formula, symmetry, system, lab value, method, remark, top optical phonon [cm⁻¹]
WC-type NbN, "P-6m2, #187", -, -, r2SCAN, without LO-TO splitting, 534
P2O2Te, I4/mmm, -, -, MACE-MPA-0 (machine-learned potential), without LO-TO splitting, 380
ordered In0.5Al0.5Sb, "P-4m2, #115", "under uniaxial strain of +1% in the [100] direction, other dimensions fixed", -, PBEsol, without LO-TO splitting, 304
rock-salt HfC, "Fm-3m, #225", 5 GPa, -, PBEsol, without LO-TO splitting, 470
MgMnSSe, "R3m, #160", -, -, MACE-MPA-0 (machine-learned potential), not the ground state; without LO-TO splitting, 251
LiPb, "Fd-3m, #227", -, -, r2SCAN, without LO-TO splitting, 201
LiBaBi, "P-62m, #189", -, -, PBE+D3, without LO-TO splitting, 252
ThGa2, "I41/amd, #141", -0.8% equibiaxial strain in (001), -, MACE-MPA-0 (machine-learned potential), without LO-TO splitting, 260
HfSiN2O, "Cm, #8", -, -, MACE-MPA-0 (machine-learned potential), without LO-TO splitting, 876
cubic PbTiO3, -, -, "PbTiO3 (tetragonal, P4mm): highest zone-centre phonon 794 cm⁻¹ (single crystal, A1(LO3) mode, Raman)", PBEsol, without LO-TO splitting, 496
YTlTe2, "I4/mcm, #140", -, -, PET-MAD-S 1.6 (machine-learned potential), without LO-TO splitting, 191
Si3Ge2Sn, "P3m1, #156", -0.5% equibiaxial strain in (0001), -, LDA, without LO-TO splitting, 476
Ta2WC3, "Cmcm, #63", -, -, PBEsol, without LO-TO splitting, 665
AgBiCl4, -, sheet, -, PET-OMat-S (machine-learned potential), without LO-TO splitting, 234
LiScCl4, -, sheet, -, PBE, without LO-TO splitting, 392
ordered SrHf0.5Ti0.5O3, "Amm2, #38", -, -, MACE-MPA-0+D3(BJ) (machine-learned potential), without LO-TO splitting, 800
InS, "C2/m, #12", -, "InS (Pnnm): highest zone-centre phonon 317.6 cm⁻¹ (single crystal, 300 K, Raman scattering)", LDA, without LO-TO splitting, 299
NiCuAl, I4mm, -, -, PET-OMat-S (machine-learned potential), without LO-TO splitting, 302
zinc-blende InAs, F-43m, -2% biaxial strain in the (001) plane, "unstrained InAs (zinc blende, F-43m): highest zone-centre phonon 217.3 cm⁻¹ (300 K, Raman)", GFN1-xTB (tight binding), without LO-TO splitting, 235
GeZrO3, "Amm2, #38", -, -, MACE-MPA-0 (machine-learned potential), without LO-TO splitting, 582
ZrSiO4, "Cmmm, #65", 3 GPa, "ZrSiO4 (zircon, tetragonal, I41/amd) at ambient pressure: highest zone-centre phonon 1008 cm⁻¹ (Raman spectroscopy)", PBEsol, without LO-TO splitting, 847
ZrMoSe8, "P422, #89", -, -, SevenNet-l3i5 (machine-learned potential), without LO-TO splitting, 221
TaN, "P63/mmc, #194", -, -, PBE, without LO-TO splitting, 650
ordered Sn0.5Si0.5C, "P63mc, #186", -0.8% equibiaxial strain in (0001), -, PET-OMAD-S+D3(BJ) (machine-learned potential), without LO-TO splitting, 888
Cu3TeS3Cl, R3m, "+1.6% biaxial strain in the (0001) plane, other dimensions held", "unstrained Cu3TeS3Cl (R3m): highest zone-centre phonon 359 cm⁻¹ (powder, Raman)", SevenNet-0 (machine-learned potential), without LO-TO splitting, 304
Ba2TiRuO6, "Fm-3m, #225", -, -, SevenNet-0 (machine-learned potential), without LO-TO splitting, 670
VWO5, "I4mm, #107", -, -, SevenNet-l3i5 (machine-learned potential), without LO-TO splitting, 968
LiGaSe2, "R3m, #160", "[1-100], [0001] shear strain component = +1.2%", -, PBE, without LO-TO splitting, 405
B1 HfN, -, 4 GPa, -, PBE, without LO-TO splitting, 497
ordered Si0.625Ge0.375, "P-43m, #215", 0.5 GPa, -, GFN1-xTB (tight binding), without LO-TO splitting, 417
ZrSnS4, -, "2D form, +0.8% in-plane uniaxial strain perpendicular to the shortest lattice vector", -, rev-vdW-DF2, without LO-TO splitting, 337
HgTe, "P3221, #154", "ε_biax = +2% in the (0001) plane, all other strains zero", "HgTe (zinc blende, F-43m): highest zone-centre phonon 116 cm⁻¹ (film, 1.5 K, resonant Raman scattering)", PET-OMat-S+D3(BJ) (machine-learned potential), without LO-TO splitting, 167